Calculated properties

tetragonal HfZrTiGeO8 [I-4] (+1.5% axial strain in the [001] direction) was studied in DFT-PBEsol, where its volume equals 10.6 Å³ per atom. rhombohedral cobalt nickel oxide (CoNiO2) [R-3m] (ε_biax = +2.4% in the (11-20) plane) was studied in DFT-PBE, where its magnetic moment equals 0.25 μB per atom. Within DFT-PBE, tetragonal intermetallic MnFeNi6 [P4/mmm] (ε_biax = -2.4% in the (110) plane) is found to have a volume of 10.9 Å³ per atom. CuPt-type InGaAs2 was studied in DFT-r2SCAN, where its shear modulus (Hill average) equals 35.19 GPa, its Young's modulus (Hill average) equals 88.87 GPa, its elastic constant C11 equals 112.7 GPa, its elastic constant C12 equals 37.69 GPa, its elastic constant C13 equals 33.18 GPa and its elastic constant C33 equals 129.0 GPa. monoclinic niobium zirconium nitride (NbZr5N6) [C2/m] was studied in PET-MAD-S 1.6 (machine-learned potential), where its bulk modulus equals 217 GPa. tetragonal barium tantalum tin oxide (Ba2TaSnO6) [P4/mmm] was studied in SevenNet-0 (machine-learned potential), where its lowest optical phonon at the zone centre (negative if imaginary) equals 73.06 cm⁻¹. Within PET-OMat-S (machine-learned potential), antiferrodistortive SrTiO3 (+3% axial strain in the [001] direction) is found to have an energy relative to the unstrained cell of 7.513 meV/atom and a uniaxial stress, positive in tension of 6.363 GPa. trigonal sodium cadmium chromium fluoride (NaCdCrF6) [P-31c] was studied in PBE+U, where its magnetic moment equals 0.33 μB per atom. Within PET-OMat-S (machine-learned potential), high-temperature tetragonal La2NiO4 (at 2 gigapascals) is found to have a volume of 14.4 Å³ per atom. As measured, La2NiO4 (I4/mmm) at ambient pressure has a volume of 13.52 Å³/atom (diffraction). Within DFT-PBEsol, HfZrN2 [P-6m2] (+2.25% biaxial strain in the (10-10) plane) is found to have a volume of 11.9 Å³ per atom. Within DFT (LDA), NiSbTe4 [P2/m] (-0.8% uniaxial strain along [100]) is found to have a volume of 25.9 Å³ per atom. rhombohedral indium gallium selenide (InGaSe3) [R-3c] was studied in SevenNet-l3i5 (machine-learned potential), where its volume equals 25.1 Å³ per atom.